{"compound": "ordered HgS0.5Se0.5", "space_group": "R3m, #160", "system": "at the lattice parameters of Cd2SSe", "method": "DFT (PBEsol)", "remark": "without LO-TO splitting", "top optical phonon [cm-1]": 254}
{"compound": "NbTeSe", "system": "atomically thin sheet", "method": "DFT-LDA", "remark": "without LO-TO splitting", "top optical phonon [cm-1]": 285}
{"compound": "Mo4SSe4Te3", "space_group": "P3m1", "system": "+1% biaxial strain in the (0001) plane", "method": "r2SCAN+rVV10", "remark": "without LO-TO splitting", "top optical phonon [cm-1]": 404}
{"compound": "θ-TaN", "space_group": "P-6m2", "system": "-0.5% biaxial strain in the (0001) plane", "method": "DFT (PBEsol)", "remark": "without LO-TO splitting", "top optical phonon [cm-1]": 561}
{"compound": "diamond-cubic Ge", "space_group": "Fd-3m, #227", "method": "LAK", "remark": "without LO-TO splitting", "top optical phonon [cm-1]": 291, "experiment": "highest zone-centre phonon = 301 cm⁻¹ (diamond type, Raman scattering)"}
{"compound": "RbSn2AsBr2", "space_group": "P-6m2, #187", "method": "DFT (PBEsol)", "remark": "without LO-TO splitting", "top optical phonon [cm-1]": 160}
{"compound": "SiPN3", "space_group": "Amm2, #38", "method": "r2SCAN meta-GGA", "remark": "without LO-TO splitting", "top optical phonon [cm-1]": 1150}
{"compound": "ZB InP", "method": "DFT (PBEsol)", "remark": "without LO-TO splitting", "top optical phonon [cm-1]": 296, "experiment": "highest zone-centre phonon = 306.9 cm⁻¹ (zinc blende (B3), confocal micro-Raman)"}
{"compound": "Fe3Sn", "space_group": "Pm-3m", "method": "PW91", "remark": "without LO-TO splitting", "top optical phonon [cm-1]": 250}
{"compound": "InOCl", "system": "atomically thin sheet, in-plane εxx = εyy = +1.2%", "method": "DFT (PBE)", "remark": "without LO-TO splitting", "top optical phonon [cm-1]": 562}
{"compound": "LuSc2N3", "space_group": "Immm", "method": "MACE-MPA-0 (machine-learned potential)", "remark": "without LO-TO splitting", "top optical phonon [cm-1]": 552}
{"compound": "Ba3ZrSn2O9", "space_group": "Cmmm, #65", "method": "SevenNet-0 (machine-learned potential)", "remark": "without LO-TO splitting", "top optical phonon [cm-1]": 711}
{"compound": "wurtzite CdS", "method": "DFT (PBEsol)", "remark": "without LO-TO splitting", "top optical phonon [cm-1]": 296, "experiment": "CdS (F-43m): highest zone-centre phonon = 246 cm⁻¹ (film, 4.1 nm, 100 K, in situ resonant Raman)"}
{"compound": "PbSi5N8", "space_group": "R-3m, #166", "method": "DFT (PBEsol)", "remark": "without LO-TO splitting", "top optical phonon [cm-1]": 876}
{"compound": "ordered Ge0.5Si0.5C", "space_group": "P-6m2, #187", "system": "under biaxial strain of +1.5% in the (0001) plane", "method": "PBE+D3(BJ)", "remark": "without LO-TO splitting", "top optical phonon [cm-1]": 866}
{"compound": "LaYFe2O6", "space_group": "P4/mmm", "method": "PET-OMat-S (machine-learned potential)", "remark": "without LO-TO splitting", "top optical phonon [cm-1]": 716}